Simulation summary

Calculations on CsKLiSb (space group P21/m) with r2SCAN yield a volume of 38.7 Å³ per atom.
With rev-vdW-DF2, we obtain for ordered SnS0.5Se1.5 (space group P3m1) a volume of 24.3 Å³ per atom.
With vdW-DF-C09, we obtain for SrCu2O2 (space group I41/amd) a volume of 14.3 Å³ per atom.
With rev-vdW-DF2, we obtain for Sb2CuTe4 (space group P3m1) a volume of 30.1 Å³ per atom.
With PBEsol, we obtain for Zr6ZnBi2 (space group P-62m) a volume of 22.0 Å³ per atom.
Calculations on SrSi4O9 (space group C2) with MACE-MPA-0 (machine-learned potential) yield a volume of 11.3 Å³ per atom.
With TM, we obtain for Nb2RuIrO8 (space group Imm2) a volume of 11.4 Å³ per atom.
Calculations on ordered Cd0.5Hg0.5Se0.75Te0.25 (space group R3m) with PET-OMat-S (machine-learned potential) yield a volume of 31.8 Å³ per atom.
Calculations on TiCo (space group Pm-3m) (+2% (110) biaxial strain) with MEAM (force field) yield a volume of 12.8 Å³ per atom.
Calculations on C28H14O6 (space group P21/c) with rVV10 (remark: doubtful: the cell isn't fully relaxed) yield a volume of 9.7 Å³ per atom. Experiment gives C28H14O6 (P21/c) a volume of 10.24 Å³/atom (diffraction).
Calculations on W2CoAg (space group Pmm2) (P = 8 GPa) with MACE-MPA-0 (machine-learned potential) yield a volume of 14.4 Å³ per atom.
With r2SCAN, we obtain for CoNi5Al2 (space group I4/mmm) a volume of 11.1 Å³ per atom.
With rVV10, we obtain for Pt2VS6 (space group C2/m) a volume of 19.9 Å³ per atom.
With r2SCAN, we obtain for TiOF (space group P41212) a volume of 11.5 Å³ per atom.
Calculations on PtAgB2F8 (space group P-3m1) with mBEEF yield a volume of 15.1 Å³ per atom.
Calculations on rutile-type PdF2 (space group P42/mnm) (started as rutile) with r2SCAN yield a volume of 13.5 Å³ per atom. In experiments on PdF2 (P42/mnm), the volume is 13.64 Å³/atom (diffraction).
Calculations on ordered CdSe0.8Te0.2 (space group R3m) with Stillinger-Weber (force field) yield a volume of 28.9 Å³ per atom.
With PET-OMat-S (machine-learned potential), we obtain for KNi2S2 (space group I4/mmm) a volume of 18.1 Å³ per atom. In the lab, it shows a volume of 18.44 Å³/atom (diffraction).
Calculations on Mn2IrCo2PdGa2 (space group Fmm2) with r2SCAN yield a volume of 13.2 Å³ per atom.
Calculations on K2YAsO4 (space group P2/m) with PBEsol yield a volume of 14.9 Å³ per atom.
With PBEsol, we obtain for Hg6S4SeTe (space group P3m1) (uniaxial [11-20] strain of -3%) a volume of 27.3 Å³ per atom.
Calculations on KAg2AsCl6 (space group R-3) with WC yield a volume of 28.2 Å³ per atom.
Calculations on Ni3Al5 (space group C2/m) (+1.5% (001) biaxial strain) with PBEsol yield a volume of 13.3 Å³ per atom.
Calculations on Zn2CdMg4STe6 (space group Cm) with PBEsol yield a volume of 30.2 Å³ per atom.
With r2SCAN+D3(BJ), we obtain for orpiment (As2S3) a volume of 23.5 Å³ per atom. In experiments on As2S3 (P21/c), the volume is 23.38 Å³/atom (diffraction).
With MACE-MPA-0 (machine-learned potential), we obtain for MgScHf (space group I4mm) a volume of 22.8 Å³ per atom.
Calculations on FeCuC5N6O (space group I4mm) with PBEsol yield a volume of 19.2 Å³ per atom.
With PET-OMat-S (machine-learned potential), we obtain for BaGe6 (space group Cmcm) a volume of 25.1 Å³ per atom. Measurements on BaGe6 (Cmcm) find a volume of 22.73 Å³/atom (293 K, diffraction).
With PBEsol, we obtain for CoCu6 (space group R-3m) a volume of 11.2 Å³ per atom.
Calculations on Sc2PdCu (space group Fm-3m) with HISS yield a volume of 17.7 Å³ per atom.
With rev-vdW-DF2, we obtain for ordered GaSe0.625S0.375 (space group P3m1) (+1% (0001) biaxial strain) a volume of 24.0 Å³ per atom.
With r2SCAN, we obtain for ScHfNO2 (space group Imma) (P = 2.5 GPa) a volume of 12.0 Å³ per atom.